Computed values

With PET-OMat-S (machine-learned potential), we obtain for aluminium monosulfide [Pnnm] an average volume per atom of 23.7 Å3/atom.

With DFT (PBEsol), we obtain for chalcopyrite cadmium germanium diarsenide (-2.4% biaxial strain in the (100) plane) an average volume per atom of 24.5 Å3/atom.

With DFT (PBEsol), we obtain for Sc5AlGaN7 [R3m] (-1% biaxial strain in the (0001) plane) an average volume per atom of 10.4 Å3/atom.

With DFT (r2SCAN), we obtain for CrZr6As2 [P-62m] (at 15 GPa) an average volume per atom of 17.8 Å3/atom.

Calculations on TiPbLa2O6 [R3] with LAK yield an average volume per atom of 16.0 Å3/atom.

With DFT (r2SCAN), we obtain for Au6La2Si [P-3m1] an average volume per atom of 21.4 Å3/atom.

Calculations on CeIrGe3 [I4mm] with DFT (PBEsol) yield an average volume per atom of 19.0 Å3/atom.

With DFT (LDA), we obtain for Mg4Ir3 [R-3m] an average volume per atom of 15.8 Å3/atom.

Calculations on In2S2Se [R-3m] with r2SCAN+D3(BJ) yield an average volume per atom of 23.3 Å3/atom.

Calculations on FeCuCaP2 [I-4m2] with MACE-MPA-0 (machine-learned potential) (remark: not the ground state) yield an average volume per atom of 15.3 Å3/atom.

With PET-MAD-S 1.6 (machine-learned potential), we obtain for PbS [Pm-3m] an average volume per atom of 24.0 Å3/atom. As measured, PbS (Fm-3m) has a volume of 25.86 Å³/atom (120 K, diffraction).

Calculations on Ca2LiNaCl6 [R3] with hybrid DFT (HSE06) yield an average volume per atom of 25.2 Å3/atom.

Calculations on carbon dioxide-III (-2.4% uniaxial strain along [100]) with rev-vdW-DF2 yield an average volume per atom of 14.1 Å3/atom. In experiments on unstrained CO2 (Pa-3), the volume is 14.82 Å³/atom (150 K, diffraction).

With DFT (PBEsol), we obtain for Cr4MoN3 [P63/mmc] (remark: not the ground state; doubtful) an average volume per atom of 9.8 Å3/atom.

With DFT (PBEsol), we obtain for Ga6InN4As3 [R3m] an average volume per atom of 16.4 Å3/atom.

With DFT (PBEsol), we obtain for CaMn2O3 [Cmmm] an average volume per atom of 11.6 Å3/atom.